hexagonal TiHfAsB (P63mc, no. 186)
functional: DFT (r2SCAN)
B_0: 150 GPa

tetragonal Ba2FeTaO6 (barium iron tantalate) (P4/mmm, no. 123), under biaxial strain of +0.8% in the (001) plane
functional: BLYP
remark: not the ground state
atomic volume: 14.5 Å3/atom

Mg2PbZnS4 (P3m1), on the lattice of Mg2HgZnS4
functional: SCAN+rVV10
computed energy band gap: 1.56 eV

orthorhombic AlZnBa2 (Imm2, no. 44), under biaxial strain of -0.75% in the (100) plane
functional: DFT (r2SCAN)
atomic volume: 32.3 Å3/atom

monoclinic AlB3NP3 (Pm, no. 6)
functional: GFN1-xTB (tight binding)
lowest q = 0 optical phonon frequency ν_opt (minus sign if imaginary): -445.4 1/cm

BaPt2Sb2 (I4/mmm)
functional: DFT (LDA)
formation energy from the elements: -0.68 eV atom⁻¹

tetragonal CuV (P4/mmm, no. 123), keeping the VRh lattice
functional: M11-L
computed energy band gap: 0.00 eV

BaCo6As2 (P4/mmm)
functional: MGGAC
mean density of states in a window of roughly ±0.2 eV centred on E_F: 0.598 states/eV per atom
spin polarization ratio near the Fermi energy: -45.17 %
maximum atom-resolved spin moment: 2.099 Bohr magnetons

rhombohedral PrRbS2 (R-3m, no. 166), under biaxial strain of -0.75% in the (0001) plane
functional: DFT (PBEsol)
lattice strain perpendicular to the (0001) planes: 0.530 %

hexagonal WS2 (tungsten(IV) sulfide) (P-6m2, no. 187)
functional: rVV10
atomic volume: 20.1 Å3/atom
measured: WS2 (R3m): volume 17.74 Å³/atom (diffraction)

rhombohedral CuNa4Br5 (R3m, no. 160)
functional: DFT (r2SCAN)
atomic volume: 31.4 Å3/atom

rhombohedral HgFeLa2O6 (R-3, no. 148)
functional: DFT (r2SCAN)
atomic volume: 13.5 Å3/atom

Ca3SO6 (R-3)
functional: DFT (r2SCAN)
formation energy from the elements: -2.46 eV atom⁻¹

C5H3Cl2N (Fmm2)
functional: BEEF-vdW
formation energy from the elements: -0.11 eV atom⁻¹

tetragonal Au5Ta3 (P4/mmm, no. 123)
functional: SevenNet-0 (machine-learned potential)
atomic volume: 17.8 Å3/atom

tetragonal Al2CdTe4 (P-42m, no. 111), keeping the ZnAl2Te4 lattice
functional: PET-OMAD-S (machine-learned potential)
C44: 22.67 GPa
Poisson's ratio (Voigt–Reuss–Hill average): 0.315
v_L (polycrystal): 3.499 km s⁻¹
transverse wave speed c_T in a polycrystalline solid: 1.818 km s⁻¹
Debye temperature from elastic wave velocities: 195.5 K

hexagonal Cu3Fe2Ge (P63/mmc, no. 194)
functional: DFT (r2SCAN)
net spin moment: 0.94 Bohr magnetons per atom

rhombohedral ScAg2NaCl6 (R3, no. 146)
functional: MACE-MPA-0 (machine-learned potential)
atomic volume: 25.0 Å3/atom

Ba4NiAgO8 (Cmmm), -2% uniaxial strain along [100]
functional: DFT (r2SCAN)
lattice constant a: 5.638 Å
unit cell dimension b: 13.06 Å
c-axis length: 5.797 Å
crystal density: 6.564 g/cc
mean nearest-neighbour distance: 2.162 Å
minimum first-shell coordination distance d_min of Ba: 2.646 Å

tetragonal MoMnCa2O6 (I4/m, no. 87)
functional: DFT (PBEsol)
remark: doubtful
formation energy from the elements: -2.48 eV atom⁻¹

cubic AlAgRuTa (F-43m, no. 216)
functional: DFT (PBEsol)
atomic volume: 15.5 Å3/atom

tetragonal InPt3 (I4/mmm, no. 139), uniaxially strained by +0.8% along [110]
functional: HSE03
mean density of states in a window of roughly ±0.2 eV centred on E_F: 0.628 states/eV per atom
mean Fermi velocity ⟨v_F⟩: 4.612 10⁵ m/s
elastic strain energy: 0.434 meV atom⁻¹
applied uniaxial stress (σ > 0 for tension): 0.899 GPa

tetragonal In3CuP2Te2 (P-4m2, no. 115)
functional: TASK
hole conductivity effective mass (directional harmonic mean): 0.231 m_0

tetragonal Pd4PtFeMn4 (P4mm, no. 99)
functional: DFT (PBEsol)
remark: not the ground state
computed energy band gap: 0.00 eV